Simulation summary

PBE run on rutile-type ZrO2 finished: computed band-gap energy = 3.57 eV [measured: ZrO2 (phase not stated): band gap 5.8 eV (indirect)]
CHGNet 0.3.0 (machine-learned potential) run on Nb3MoO6 (space group R3) finished: atomic volume = 12.0 A^3/atom
rev-vdW-DF2 run on W3MoSe8 (space group P-6m2), +3% [11-20] uniaxial strain finished: atomic volume = 20.9 A^3/atom
PET-OMat-S+D3(BJ) (machine-learned potential) run on jadeite (NaAlSi2O6) (space group C2/c), -1.5% biaxial strain in the (001) plane finished: atomic volume = 9.9 A^3/atom [measured: unstrained NaAlSi2O6 (C2/c): volume 10.03 Å³/atom (122 K, diffraction)]
r²SCAN run on MnTe (space group Fm-3m) (remark: doubtful; without LO-TO splitting) finished: maximum zone-center phonon frequency (no LO-TO splitting) = 109 cm-1 [measured: MnTe (F-43m): highest zone-centre phonon 190 cm⁻¹ (film, 17 K, Raman scattering)]
PBEsol run on antiperovskite La3AlN finished: heat of formation = -0.81 eV per atom
PBEsol+U run on MgInAlO4 (space group R3m) finished: lowest q = 0 optical phonon frequency ν_opt (minus sign if imaginary) = 117.6 cm-1
PET-MAD-S 1.6 (machine-learned potential) run on TiTaC2 (space group R-3m) finished: atomic volume = 10.6 A^3/atom
PBEsol run on Mn2PtNi5 (space group Pmmm) finished: distance from platinum to the furthest atom in its first coordination sphere = 2.578 angstrom
PBE run on CaSrZr2O6 (space group Pmm2) finished: atomic volume = 14.6 A^3/atom
GFN1-xTB (tight binding) run on In3P2As (space group I-4m2), -0.8% biaxial strain in the (100) plane finished: atomic volume = 26.8 A^3/atom
PBE run on CaV2O6 (space group Fm-3m) finished: atomic volume = 11.7 A^3/atom
PBEsol run on SnSi7 (space group P-4m2) finished: computed band-gap energy = 0.17 eV
PET-MAD-S 1.6 (machine-learned potential) run on LaTe (space group P6_3mc) finished: θD from the mean sound velocity = 116.5 K [measured: LaTe (NaCl type, Fm-3m): Debye temperature 175 K (calorimetric, from specific heat at helium temperatures)]
PBEsol run on AuAg9In2 (space group P4/mmm), biaxial ε∥ = -2.4%, (100) plane (remark: doubtful) finished: N(E) within ~0.4 eV of EF = 0.270 states/eV per atom, strain energy = 8.738 meV/atom
PBE run on AlN, -2.4% (10-10) biaxial strain, out-of-plane dimension fixed finished: lowest q = 0 optical phonon frequency ν_opt (minus sign if imaginary) = 234.2 cm-1, mean clamped-ion dielectric constant = 4.473 [measured: unstrained AlN (P63mc): electronic permittivity 4.6]
PBEsol run on RbOH (space group P21/m), +0.75% biaxial strain in the (010) plane (remark: doubtful) finished: directionally averaged hole effective mass (harmonic mean) = 1.880 mₑ
PET-OMAD-S (machine-learned potential) run on Pt3NiSi4 (space group Pm), biaxial ε∥ = +1%, (001) plane finished: atomic volume = 14.3 A^3/atom
PBEsol run on Mg3SeTe2 (space group P3m1), -0.5% biaxial strain in the (0001) plane finished: atomic volume = 30.7 A^3/atom
PBE run on CdSiO3 (space group C2/m), at 6 GPa finished: atomic volume = 10.5 A^3/atom [measured: CdSiO3 (P21/c) at ambient pressure: volume 12.62 Å³/atom (293 K, diffraction)]
PBE run on CrVO4-type FeVO4, with the lattice vectors of FePO4 finished: magnetization M = 0.75 μ_B/atom
PET-OMAD-S (machine-learned potential) run on HfTiC2 (space group C2/m) finished: atomic volume = 11.1 A^3/atom
PBEsol run on LuNi2B2C (space group I4/mmm) finished: a-axis lattice constant = 3.431 angstrom, length of lattice vector c = 10.47 angstrom, density ρ = 8.783 g/cm³, average distance from each atom to its closest neighbor = 1.834 angstrom, shortest Ni–X distance (X in the first shell) = 2.053 angstrom, distance from nickel to the furthest atom in its first coordination sphere = 2.053 angstrom [measured: a = 3.464, c = 10.631 Å (diffraction)]
r2SCAN+D3(BJ) run on CdSn2ZnO4 (space group Imm2), at 1.5 GPa finished: atomic volume = 15.8 A^3/atom